Simulation summary

In2SSe2 (I41md)
functional: r2SCAN
static dielectric constant: 7.8

double perovskite Ba2MgTeO6
functional: PBEsol
static dielectric constant: 15.2

ZnSiO3 (R3c)
functional: r2SCAN
static dielectric constant: 24.2

Rb2Zn2OSeS (Cm)
functional: PBEsol
static dielectric constant: 10.0

Ga2AlBP4 (R3m), -0.75% biaxial strain in the (11-20) plane
functional: r2SCAN
remark: doubtful
static dielectric constant: 10.6

Ba2MgMoO6 (Fm-3m)
functional: PBEsol
static dielectric constant: 24.4

Bi2SO6 (Ccce)
functional: r2SCAN
static dielectric constant: 65.8

Li2BaO2 (P-3m1)
functional: PBEsol
static dielectric constant: 19.9

CaPdBi2O6 (R3), at the lattice parameters of SrPdBi2O6
functional: r2SCAN
static dielectric constant: 28.0

BaC2N2S2 (C2/c)
functional: r2SCAN
static dielectric constant: 7.0

chalcopyrite CuAlS2 (I-42d), +2% uniaxial strain parallel to [001]
functional: r2SCAN
static dielectric constant: 8.0
measured: unstrained CuAlS2 (I-42d): static permittivity 7

Y2CN2O2 (P63/mmc), +0.75% uniaxial strain parallel to [0001]
functional: PBEsol
static dielectric constant: 11.6